Compound  Space group  Case  experimental value  Theory  Volume [Å³ per atom]
C15b Laves phase MgCu<sub>4</sub>Sn  -  at 16 GPa  -  RPBE+D3  12.7
monoclinic Bi<sub>6</sub>Se<sub>2</sub>Te<sub>7</sub>  C2/m, #12  -  -  r2SCAN+D3(BJ)  33.8
Cd6SeTe5  P3m1  -  -  MACE-MPA-0 (machine-learned potential)  35.7
orthorhombic Hf<sub>2</sub>GeNbO<sub>8</sub>  Amm2, #38  -  -  DFT (PBEsol)  10.8
rhombohedral La<sub>2</sub>Zn<sub>17</sub>  R-3m, #166  -  volume = 16.89 Å³/atom (diffraction)  DFT (PBEsol)  15.9
tetragonal ordered Sc<sub>0.6</sub>Ga<sub>0.4</sub>N  I4/mmm, #139  -  -  PET-OMat-S+D3(BJ) (machine-learned potential)  10.7
monoclinic Ag<sub>3</sub>AuCu<sub>2</sub>Sn<sub>2</sub>  Pm, #6  -1.5% biaxial strain in the (010) plane  -  PW91  17.7
WC-type niobium mononitride  -  -  volume = 10.44 Å³/atom (diffraction)  PET-OMat-S (machine-learned potential)  11.1
trigonal NiCu<sub>7</sub>In<sub>4</sub>  P-3m1, #164  at 4 GPa  -  r2SCAN meta-GGA  14.1
rock-salt lanthanum monophosphide  Fm-3m, #225  +2.4% biaxial strain in the (001) plane  unstrained LaP (Fm-3m): volume = 27.34 Å³/atom (diffraction)  PET-OMat-S (machine-learned potential)  28.8
rhombohedral Si<sub>7</sub>C<sub>3</sub>  R3m, #160  +0.75% biaxial strain in the (0001) plane  -  MEAM (force field)  14.2
TaWSe4  C2/m  -1.5% biaxial strain in the (100) plane  -  PBE+D3(BJ)  20.0
1T-hafnium(IV) selenide  -  -1% biaxial strain in the (0001) plane  -  r2SCAN+rVV10  24.8
trigonal ordered W<sub>0.5</sub>Mo<sub>0.5</sub>N  P3m1, #156  P3m1 order with 6% unlike pairs  -  PET-OMAD-S (machine-learned potential)  9.9
klockmannite CuSe  P63/mmc  +0.75% biaxial strain in the (0001) plane  unstrained CuSe (P63/mmc): volume = 19.31 Å³/atom (diffraction)  r2SCAN meta-GGA  20.1
trigonal HgMg<sub>3</sub>S<sub>3</sub>Se  P3m1, #156  -  -  optB88-vdW  25.1
tetragonal Ti<sub>3</sub>TaNb<sub>4</sub>Ru<sub>8</sub>  P4mm, #99  at 8 GPa  -  r2SCAN meta-GGA  14.8
tetragonal BaZrIn<sub>6</sub>  P4/mmm, #123  +1% uniaxial strain along [001]  -  DFT (PBEsol)  25.1
monoclinic MoTaAs<sub>3</sub>  C2/m, #12  +0.5% uniaxial strain along [100]  -  PET-MAD-S 1.6 (machine-learned potential)  18.5
Zr4CAs4  I4/mmm  -  -  DFT (PBEsol)  25.7
rhombohedral elemental antimony  -  +0.75% biaxial strain in the (0001) plane  unstrained Sb (R-3m): volume = 29.99 Å³/atom (78 K, diffraction)  DFT (PBEsol)  30.0
β-trisilicon tetranitride  -  +2% biaxial strain in the (10-10) plane  unstrained Si3N4 (P63/m): volume = 10.40 Å³/atom (295 K, diffraction)  DFT (PBEsol)  10.7
W4Mo  R-3m  -  -  EAM (force field)  15.9
monoclinic In<sub>5</sub>S<sub>5</sub>Cl  P2<sub>1</sub>/m, #11  +0.75% biaxial strain in the (001) plane  unstrained In5S5Cl (P21/m): volume = 23.65 Å³/atom (diffraction)  PET-MAD-S 1.6 (machine-learned potential)  24.4